Computed values

optB88-vdW run on VN (P-6m2), on the lattice of WN (remark: without LO-TO splitting) finished: highest Γ-point phonon frequency = 417 cm^-1
PBE run on PtZnAl (F-43m, No. 216) finished: formation energy = -0.61 eV atom⁻¹
PBE run on defect chalcopyrite CdGa2Te4 (I-4) finished: lowest zone-center optical phonon frequency (negative if imaginary) = 49.62 cm^-1
PBE run on Pb4Sn2S4TeSe (Amm2, No. 38), ε_biax = +1% in the (001) plane finished: electron effective mass m* = 0.46 m_e
PET-MAD-S 1.6 (machine-learned potential) run on In3Al2B3N8 (Pmm2) (remark: doubtful: it includes the strain energy of another functional's geometry) finished: formation energy = -0.27 eV atom⁻¹
MACE-MPA-0+D3(BJ) (machine-learned potential) run on wurtzite indium antimonide (P63mc, No. 186), ε_biax = +0.8% in the (0001) plane (remark: without LO-TO splitting) finished: highest Γ-point phonon frequency = 180 cm^-1; vs measured: unstrained InSb (zincblende, F-43m): highest zone-centre phonon = 179.6 cm⁻¹ (300 K, polarized micro-Raman)
PBEsol run on HfW2TiO8 (P2/m, No. 10) finished: formation energy = -2.52 eV atom⁻¹
r²SCAN+rVV10 run on LaLuAl2O6 (Imm2, No. 44) finished: theoretical electronic band gap = 5.02 eV
HSE06@PBE run on ordered GaTe0.75Se0.25 (P3m1, No. 156), [0001] axis strained by +3%, remaining dimensions unchanged finished: theoretical min. direct gap = 1.091 eV
r2SCAN run on hcp lutetium (remark: without LO-TO splitting) finished: highest Γ-point phonon frequency = 128 cm^-1
PBEsol run on fluorite-type CoSi2 (Fm-3m), -1.5% biaxial strain in the (110) plane finished: mass density = 5.190 g/cm3, average nearest-neighbor distance = 2.277 Å, minimum distance from Co to its nearest neighbors = 2.277 Å, maximum first-shell bond length around cobalt = 2.297 Å, lattice strain Δd/d_0 of the (110) planes = 1.235 %; vs measured: unstrained CoSi2 (CaF2 type, Fm-3m): density = 4.92 g/cm³
PBE+D3(BJ) run on keatite (silica) finished: theoretical electronic band gap = 6.11 eV; vs measured: SiO2 (amorphous, fused silica): band gap = 9.0 eV (298 K)
PBEsol+D3(BJ)-ATM run on Na4SiGeO6 (Cm), at 6 GPa finished: volume per atom = 12.0 Å³/atom
PBE run on Mg6S5Se (P3m1, No. 156) finished: theoretical electronic band gap = 2.71 eV
PET-OMAD-S (machine-learned potential) run on Al5NP4 (Imm2, No. 44), -1.6% uniaxial deformation along [010] finished: volume per atom = 17.8 Å³/atom
spline MEAM (force field) run on body-centered cubic tantalum, ε_biax = +2% in the (001) plane, all other strains zero finished: energy difference ΔE with respect to the unstrained lattice = 20.32 meV per atom, ⟨σ_∥⟩ (tension positive) = 8.276 GPa
PBEsol run on Ge2Ga2Te5 (P-3m1) finished: mass density = 6.554 g/cm3, average nearest-neighbor distance = 2.806 Å, lattice parameter a = 4.066 Å, unit-cell parameter c = 16.33 Å, avg. NN distance at the Ga site (6 neighbors) = 2.877 Å
PET-OMat-S (machine-learned potential) run on TiVO4 (Cmmm), +0.5% uniaxial strain along [001] finished: volume per atom = 10.5 Å³/atom
rSCAN run on ordered Zr0.75Ti0.25O2 (Pmm2, No. 25) finished: theoretical min. direct gap = 3.142 eV
MACE-MPA-0 (machine-learned potential) run on ordered Ge0.75Si1.25C (Pm, No. 6) (remark: doubtful: it relaxed to a cell whose proportions differ from the given one's by over 8%) finished: volume per atom = 13.8 Å³/atom
PBE0@PBE run on Ga4Se3S (P3m1), -3.6% biaxial strain in the (0001) plane finished: theoretical min. direct gap = 3.349 eV
optB86b-vdW run on ordered Sn0.2Si0.8 (R3m, No. 160), ε_biax = +1.2% in the (0001) plane finished: theoretical min. direct gap = 0.196 eV
CHGNet 0.3.0 (machine-learned potential) run on ordered Pt2Ge0.5Si0.5 (P-6m2, No. 187) finished: volume per atom = 15.6 Å³/atom
GFN1-xTB (tight binding) run on β-Si3N4 (P63/m), +3% shear strain between [1-100] and [11-20] finished: electron effective mass m* = 1.28 m_e; vs measured: Si3N4 (amorphous): electron mass = 0.5 m_e (film, approximate value)
rev-vdW-DF2 run on Ge2Sn3S5Se5 (P3m1, No. 156) finished: theoretical min. direct gap = 0.377 eV
r2SCAN run on CuAu-ordered InGaSb2 (P-4m2) finished: volume per atom = 32.0 Å³/atom
PBEsol run on FeCo3 (Cmmm), +2.4% biaxial strain in the (001) plane finished: lattice parameter a = 5.057 Å, unit cell dimension b = 7.118 Å, unit-cell parameter c = 2.439 Å, mass density = 8.800 g/cm3, average nearest-neighbor distance = 2.439 Å, minimum distance from Co to its nearest neighbors = 2.439 Å
PET-MAD-S 1.6+D3(BJ) (machine-learned potential) run on ordered In0.5Sc0.5N (R3m, No. 160) finished: modulus of rigidity (Hill average) = 47.85 GPa, Young's modulus (Voigt–Reuss–Hill average) = 128.7 GPa, elastic stiffness c11 = 226.7 GPa, elastic stiffness c12 = 106.2 GPa, elastic stiffness c13 = 85.51 GPa, elastic stiffness c33 = 237.5 GPa
PBEsol run on B2 CoGa (Pm-3m) (remark: without LO-TO splitting) finished: highest Γ-point phonon frequency = 244 cm^-1
PET-OMat-S (machine-learned potential) run on rock salt barium telluride (Fm-3m, No. 225), -1.2% uniaxial deformation along [001] finished: volume per atom = 44.2 Å³/atom; vs measured: unstrained BaTe (Fm-3m): volume = 42.62 Å³/atom (diffraction)
PBEsol run on ordered Zr0.5Ti0.5O2 (Cm, No. 8), -1.6% uniaxial deformation along [010] finished: volume per atom = 13.2 Å³/atom
LDA run on germanium (Ge) (P43212, No. 96) finished: total-energy difference E − E_P63/mmc = 109.3 meV per atom